DFT results

Q: What does PBE0@PBE give for Te1 Zn1?
A: The calculated bandgap is 2.7 eV.
When it is measured, the band gap is 2.25 eV (cubic, 300 K).

Q: What does LDA give for WMoN2 (P-3m1) (+1% biaxial strain in the (0001) plane, other dimensions held)?
A: The mean density of states in a window of roughly ±0.2 eV centred on EF is 0.424 states/eV per atom and the mean carrier speed at the Fermi energy is 7.507 10⁵ m/s.

Task: estimate the HSE06@PBE result for rhombohedral Ca1 O8 Pt3 Sr1 (R3m) (-1.6% uniaxial strain along [11-20]) (remark: doubtful: the k-points may have missed a band edge, or a crossing of bands).
Answer: calculated bandgap 2.5 eV

Q: What does PET-MAD-S 1.6 (machine-learned potential) give for cubic S1 Sn1 (F4̄3m)?
A: The V/N is 34 Å3/atom.
When S1 Sn1 (Pnma) is measured, the volume is 24.31 Å³/atom (diffraction).

Task: estimate the PBE+D3(BJ) result for rhombohedral ordered AlTe₀.₅Se₀.₅ (R3m).
Answer: lowest zone-center optical phonon frequency (negative if imaginary) 54.25 1/cm and average electronic part of the relative permittivity 7.725

Q: What does PET-MAD-S 1.6+D3(BJ) (machine-learned potential) give for willemite-II Si₃N₄?
A: The ΔEf is -1.3 eV/atom.
In the lab, Si3N4 (β, P63) shows a formation enthalpy of -827.8 kJ/mol.

Q: What does LDA give for cubic Al1 Mo1 Os2 (Fm3̄m)?
A: The V/N is 14 Å3/atom.

Task: estimate the PBE0@PBE result for monoclinic N3 Na3 W1 (Cc) (+0.5% biaxial strain in the (010) plane).
Answer: calculated bandgap 3.5 eV